Calculated properties

monoclinic MoS2Se2W (Pm), biaxial ε∥ = +3%, (001) plane; r2SCAN+D3(BJ); volume: 20.0 Å³/atom
RbBr (Pm-3m); GW (G₀W₀@PBE); theoretical band gap: 6.88 eV [measured: RbBr (rock salt, Fm-3m): band gap 7.2 eV (mostly low-temperature values)]
Fe3CoNi8 (Pmmm), -2.25% biaxial strain in the (100) plane, other dimensions held; PBEsol; magnetic moment: 1.20 μB/atom
rhombohedral AuGaSTe (R3m), pressure: 1.5 GPa; r2SCAN+rVV10; density of states within about 0.2 eV of the Fermi level: 0.088 states/eV per atom
rhombohedral ordered CdS0.5Se0.5 (R3m), biaxial ε∥ = +1.5%, (0001) plane; WC; electron effective mass: 0.07 m_e
rhombohedral perovskite KNbO3, under biaxial strain of +1.6% in the (0001) plane, other dimensions fixed; WC; hole mass (harmonic mean over directions): 1.755 m_e
hexagonal As2CdK2Zn (P-6m2); PBEsol; theoretical band gap: 0.00 eV
monoclinic Ga2InO6Y (Cm); PET-OMAD-S (machine-learned potential); volume: 12.2 Å³/atom
rhombohedral PbSnTe2 (R-3m); PBEsol0; theoretical smallest direct gap: 1.218 eV
orthorhombic CO6Si2 (C222), pressure: 2.5 GPa; PBEsol; volume: 11.5 Å³/atom
hexagonal ordered W0.5Mo0.5Se2 (P-6m2); SevenNet-0+D3(BJ) (machine-learned potential); lowest optical phonon at the zone centre (negative if imaginary): 16.71 cm⁻¹
ScCu3Se3 (R-3), at 5 GPa; vdW-DF; theoretical band gap: 0.83 eV
orthorhombic GeSi5 (Pmma), [010] axis strained uniaxially by -1.6%; HSE06@PBE (remark: doubtful: the k-points may have missed a band edge, or a crossing of bands); theoretical band gap: 1.02 eV
monoclinic Fe3Mn (C2/m); PBE; magnetic moment: 0.00 μB/atom
hcp Tb; PBEsol; volume: 29.1 Å³/atom [measured: volume 32.13 Å³/atom (diffraction)]
orthorhombic Bi2O3 (Fdd2), under biaxial strain of +2% in the (010) plane, other dimensions fixed; PBEsol; mean distance to the nearest neighbour: 2.202 Å; shortest distance from O to its first shell of neighbours: 2.198 Å